Calculations on C3Ge5 (space group #8) ((001) biaxial strain, ε = +2%) with HSE06 yield a computed bandgap of 0.00 eV. Calculations on O2SrZn (space group #166) ((10-10) biaxial strain, ε = -2%) with HSE06 yield a computed bandgap of 3.89 eV. Experiment gives O2SrZn (Pnma) a band gap of 3.95 eV (nanostructure, optical absorption edge). Calculations on BrCl3PdTl2 (space group #38) (uniaxially strained by +1.6% along [001], zero transverse strain) with DSH+SOC yield a computed bandgap of 3.37 eV. With r²SCAN, we obtain for NiCuIn4 (space group P4/mmm) (at 6 GPa) a computed bandgap of 0.00 eV. Calculations on GaInS6Sc2 (space group #6) with DD-PBE0 yield a computed bandgap of 2.99 eV. Calculations on CdCu2SSe3Si (space group #8) (uniaxially strained by +1.6% along [100], zero transverse strain) with r2SCAN+rVV10 yield a computed bandgap of 0.83 eV. Calculations on Zr2NbIn (space group P4/mmm) with HSE12 yield a computed bandgap of 0.00 eV. With HSE06, we obtain for Ga3TiV2 (space group #65) (uniaxial [010] strain of +1.2%) a computed bandgap of 0.00 eV. Calculations on BeMg3Te4 (space group #215) with PBEsol yield a computed bandgap of 2.37 eV. Calculations on Se3Y2 (space group #12) ((001) biaxial strain, ε = -3%) with SCAN0 yield a computed bandgap of 2.80 eV. With LDA, we obtain for MgAl2GeN4 (space group I-42m) a computed bandgap of 3.41 eV. With HISS, we obtain for AsGa4N2P (space group #160) (at the lattice parameters of Al4N2PAs) a computed bandgap of 0.00 eV. Calculations on Pb7STe6 (space group #166) with CAM-B3LYP yield a computed bandgap of 3.23 eV. Calculations on Cu2GaS3 (space group #8) with LDA yield a computed bandgap of 0.00 eV. Calculations on AgAu2Zn4 (space group #166) (at the lattice parameters of Au2CuZn4) with HSE06 yield a computed bandgap of 0.00 eV. With r²SCAN, we obtain for Fe5Hf (space group #216) (uniaxial [110] strain of +3.6%) a computed bandgap of 0.00 eV. With DD-r2SCANH, we obtain for HgMg3O4 (space group #12) a computed bandgap of 3.30 eV. Calculations on BaLu2Se6Sr (space group #8) (at the lattice parameters of BaSrSc2Se6) with r²SCAN yield a computed bandgap of 2.13 eV. Calculations on CuAu-ordered AlAs2Ga ((100) biaxial strain, ε = -0.75%) with DD-r2SCANH yield a computed bandgap of 1.83 eV. With HSE06, we obtain for MgO3Si post-perovskite (space group #63) a computed bandgap of 7.02 eV. In the lab, MgO3Si (enstatite, Pbca) shows a band gap of 8.8 eV (300 K, normal-incidence specular reflectance). Calculations on As2Ge2Te5 (space group #164) with CAM-B3LYP yield a computed bandgap of 2.42 eV. Calculations on rutile O2Sn (+2% biaxial strain parallel to (100), zero out-of-plane strain) with HSE06 yield a computed bandgap of 2.30 eV. As measured, unstrained O2Sn (P42/mnm) has a band gap of 3.6 eV (300 K, optical). Calculations on Al3PAs2 (space group P63mc) (-1% uniaxial strain along [1-100]) with sX-LDA yield a computed bandgap of 1.83 eV. Calculations on Br4ClGa2I (space group #1) with HSE06+D3(BJ) yield a computed bandgap of 2.91 eV. With HSE06, we obtain for Mg4N6NbTa (space group #8) (at p = 10 GPa) a computed bandgap of 2.75 eV. Calculations on Mg2Cd3S4Se (space group Imm2) (-0.75% biaxial strain in the (001) plane) with HSE06 yield a computed bandgap of 2.64 eV. Calculations on C3F3LaO9Y2 (space group #38) with r2SCANh (remark: doubtful: the step to a band edge, which was taken from another method's bands, may not hold here) yield a computed bandgap of 6.35 eV. With HSE06, we obtain for Ga3Mg2Ni (space group #25) a computed bandgap of 0.00 eV. With HSE06, we obtain for Ti2CuAl3 (space group P3m1) a computed bandgap of 0.00 eV. Calculations on Ba3OSi (space group #74) (at p = 1.5 GPa) with PBEsol yield a computed bandgap of 0.00 eV. In the lab, Ba3OSi (orthorhombic inverse perovskite, Pnma) at ambient pressure shows a band gap of 0.62 eV (ceramic, 300 K, diffuse reflectance). Calculations on tellurobismuthite (Bi2Te3) (uniaxial [11-20] strain of +1.5%) with HSE06+D3(BJ) yield a computed bandgap of 0.55 eV. Experiment gives unstrained Bi2Te3 (trigonal, R-3m) a band gap of 0.13 eV. Calculations on HfO3Sn (space group #160) ((0001) biaxial strain, ε = -3%) with WC yield a computed bandgap of 2.72 eV.